According to LDA, Ag2Sn (space group Cmcm, #63) has a cell volume per atom of 18.6 A^3/atom.
According to LDA, Hf3IrCu2Al3 (space group P-62m, #189) (at 12 GPa) has a cell volume per atom of 14.8 A^3/atom.
According to PBEsol, Zr5SnN8 (space group F-43m, #216) has a theoretical Eg (direct) of 0.999 eV.
At the evGW0@r2SCAN level, Sr2OTe (space group P4/nmm, #129) (at 2 GPa) shows a theoretical bandgap of 3.36 eV.
At the PBEsol level, ScRhPtSn (space group I-4m2) shows a cell volume per atom of 16.6 A^3/atom.
At the PBEsol level, Co9B2Ge4 (space group I-42m, #121) (+1.5% uniaxial strain along [001]) shows a N(E) within ~0.4 eV of EF of 0.864 states/eV per atom, a spin polarization near the Fermi level of -22.26 %, a maximum local spin moment of 0.556 μ_B, an elastic strain energy of 1.329 meV/atom and a uniaxial stress σ (positive in tension) of 3.273 GPa.
At the MACE-MPA-0 (machine-learned potential) level, ZnPb2SnTe4 (space group P2/m, #10) shows an arithmetic mean of the Voigt and Reuss shear moduli of 13.99 GPa, a polycrystalline Young's modulus (Hill) of 37.59 GPa, a Voigt-Reuss-Hill Poisson ratio ν_VRH of 0.343, a polycrystalline longitudinal sound velocity of 2.844 km/s, an isotropic aggregate VS of 1.389 km/s and a ΘD (elastic) of 146.7 K.
According to PBEsol, YV2Ru3 (space group P4/mmm, #123) has a cell volume per atom of 15.1 A^3/atom.
According to MACE-MPA-0 (machine-learned potential), ScMnSnN (space group P-6m2, #187) has a softest optical mode frequency at q = 0 (negative if unstable) of 39.91 cm^-1.
At the MS1 level, C2H6Br5SeTa (space group Cmc21, #36) (remark: doubtful: it includes the strain energy of another functional's geometry) shows an enthalpy of formation of -0.53 eV per atom.
According to rVV10, C6H8Cl4Hg2N2 (space group P-1, #2) has a me* of 1.53 m_0.
According to OFR2, Pb3Ge3S2Se4 (space group P-3m1) has an enthalpy of formation of -0.40 eV per atom.
At the rVV10 level, thiourea (CH4N2S) phase VI (at 1 GPa) shows a hole conductivity effective mass (directional harmonic mean) of 1.914 m_0.
At the MACE-MPA-0 (machine-learned potential) level, Hf2FePtSb2 (space group I-42d) (+2.4% biaxial strain in the (001) plane) shows an elastic strain energy of 14.02 meV/atom and a mean biaxial stress (tension positive) of 4.510 GPa.
At the PBEsol level, MnCoCl3I (space group P1) (remark: not the ground state) shows a ρ of 3.233 g/cm3, a ⟨dNN⟩ of 2.302 Å, an a of 5.759 Å, a b of 5.982 Å, a lattice constant c of 6.471 Å and an avg. NN distance at the Mn site (4 neighbors) of 2.431 Å.
According to r2SCAN, Cr2Fe3Ni4 (space group C2/m, #12) (remark: doubtful) has a N(E) within ~0.2 eV of EF of 0.816 states/eV per atom, a spin polarization near the Fermi level of -43.47 % and a maximum local spin moment of 2.782 μ_B.
When BaTiO3 (P4mm) is measured, the formation enthalpy is -1659.8 kJ/mol (298 K). According to r2SCAN, BaTiO3 (space group I4/m) has an enthalpy of formation of -3.29 eV per atom.
At the r2SCAN+rVV10 level, HfPd5 (space group Cmmm, #65) shows a N(E) within ~0.2 eV of EF of 0.358 states/eV per atom.
At the optPBE-vdW level, AcRuCoO6 (space group P-31m, #162) (remark: doubtful: it includes the strain energy of another functional's geometry) shows an enthalpy of formation of -1.87 eV per atom.
According to PBEsol, CsMg3ZnSbAs2 (space group Pmm2) has a me* of 0.15 m_0.
At the PBEsol level, Co2CuSn4 (space group C2/m, #12) (remark: without LO-TO splitting) shows a top zone-centre optical mode of 242 cm^-1.
At the HSE06+BSE level, ordered Zr0.25Ti0.75O2 (space group Pm, #6) (+2.4% uniaxial strain along [010]) shows an Eb^exc of the direct-exciton ground state of 0.501 eV, an energy of the lowest optically active exciton of 3.707 eV and a n at 589 nm including e–h interaction of 2.472.
According to r2SCAN, Zr6TiV3Ag2 (space group I4mm, #107) (remark: doubtful) has a N(E) within ~0.4 eV of EF of 0.848 states/eV per atom, a spin polarization near the Fermi level of -18.94 % and a maximum local spin moment of 2.521 μ_B.
According to GW (G₀W₀@r2SCAN), ordered Mg0.5Zn0.5S0.5Se0.5 (space group Pm, #6) (+1.6% biaxial strain in the (001) plane) has a theoretical Eg (direct) of 3.626 eV.
According to PET-MAD-S 1.6 (machine-learned potential), BaPd2Sb2 (space group I4/mmm, #139) (+3.6% uniaxial strain along [100]) has an elastic strain energy of 8.820 meV/atom and a uniaxial stress σ (positive in tension) of 3.179 GPa.
At the MS0 level, ordered Cs0.5Rb0.5BrCl2 (space group R-3m, #166) shows a cell volume per atom of 33.2 A^3/atom.
At the r2SCAN level, Au4Ag2Cd3 (space group C2/m, #12) (-1.6% biaxial strain in the (010) plane) shows an a of 9.430 Å, a b of 3.095 Å, a lattice constant c of 11.71 Å, a ρ of 13.36 g/cm3, a ⟨dNN⟩ of 2.809 Å and a minimum first-shell distance around Cd of 2.742 Å.
According to r2SCAN+D3(BJ)-ATM, C6H2B2Cl2O4 (space group P-1, #2) has a theoretical bandgap of 3.71 eV.
At the WC level, WMoRu5Ag (space group Amm2) (+1.6% biaxial strain in the (001) plane) (remark: doubtful: the average over energy may be far from the value at the Fermi level itself, and can even change the other way) shows a N(E) within ~0.2 eV of EF of 0.837 states/eV per atom.
At the PET-OMAD-S (machine-learned potential) level, ordered GaP0.875Sb0.125 (space group I-42m, #121) (-0.8% biaxial strain in the (001) plane) shows an elastic strain energy of 0.997 meV/atom and a mean biaxial stress (tension positive) of -0.960 GPa.
In the lab, unstrained PtCu (rhombohedral mineral, R-3m) shows a density of 15.63 g/cm³ (calculated from X-ray cell). According to r2SCAN, PtCu (space group C2, #5) (-1.2% biaxial strain in the (100) plane) has an a of 9.410 Å, a b of 5.320 Å, a lattice constant c of 4.546 Å, a ρ of 15.97 g/cm3, a ⟨dNN⟩ of 2.602 Å and a minimum first-shell distance around Cu of 2.590 Å.
Experimentally, CaSc2O4 (Pnma) has a = 9.453, b = 3.141, c = 11.123 Å (diffraction, on the paper's own axes) and a density of 3.89 g/cm³. At the r2SCAN level, CaSc2O4 (space group Pnma, #62) shows an a of 9.465 Å, a b of 3.147 Å, a lattice constant c of 11.13 Å, a ρ of 3.887 g/cm3, a ⟨dNN⟩ of 2.144 Å and a minimum first-shell distance around Ca of 2.417 Å.